Within r²SCAN+rVV10, FeSc2Te4 [Pm] is found to have a cell volume per atom of 28.9 A^3/atom.
Experiment gives Mg3As2 (Pn-3m) a volume of 22.70 Å³/atom (diffraction). Within r²SCAN+rVV10, Mg3As2 [P63/mmc] is found to have a cell volume per atom of 23.8 A^3/atom.
Within r2SCAN, In3N [P-4m2] is found to have a cell volume per atom of 21.1 A^3/atom.
Sm2PdGeRu2O12 [P312] was studied in r²SCAN+rVV10, where its cell volume per atom equals 12.4 A^3/atom.
Within r²SCAN+rVV10, Bi3O4 [I4/mmm] is found to have a cell volume per atom of 17.4 A^3/atom.
InAlSnO4 [Pnma] was studied in r²SCAN+rVV10, where its cell volume per atom equals 13.5 A^3/atom.
Within r²SCAN+U, Cu3FeSc4O9 [P-6m2] is found to have a cell volume per atom of 12.4 A^3/atom.
Li6Al3TaF20 [Cmm2] was studied in r2SCAN, where its cell volume per atom equals 10.4 A^3/atom.